4H-SiC, doped with 10^17.5 cm⁻³ B, grown at 2200 °C with anion share 0.9 and 10^−1 bar of hydrogen | VASP (PBEsol with hybrid band edges) (remark: hydrogen from H2 or its compound with the anion, whichever gives it the lower chemical potential) | log10 of the hole concentration in cm⁻³ 15.42 | log₁₀ of the charge carried by compensating defects in e per cm³ 15.19 | dopant chemical potential relative to saturation -1.39 eV
tetragonal YBi2O4Cl (space group No. 123) | G0W0 from r2SCAN | calculated QP gap at the G0W0 level 2.84 eV [lab value: band gap = 2.5 eV (powder, diffuse reflectance)]
monoclinic HfSn(PO4)2 (space group No. 15) | DFT-r2SCAN | calculated E_gap 4.61 eV
orthorhombic intermetallic Ba2Pt2Cu (space group No. 64) | DFT-r2SCAN | enthalpy of formation -0.66 eV per atom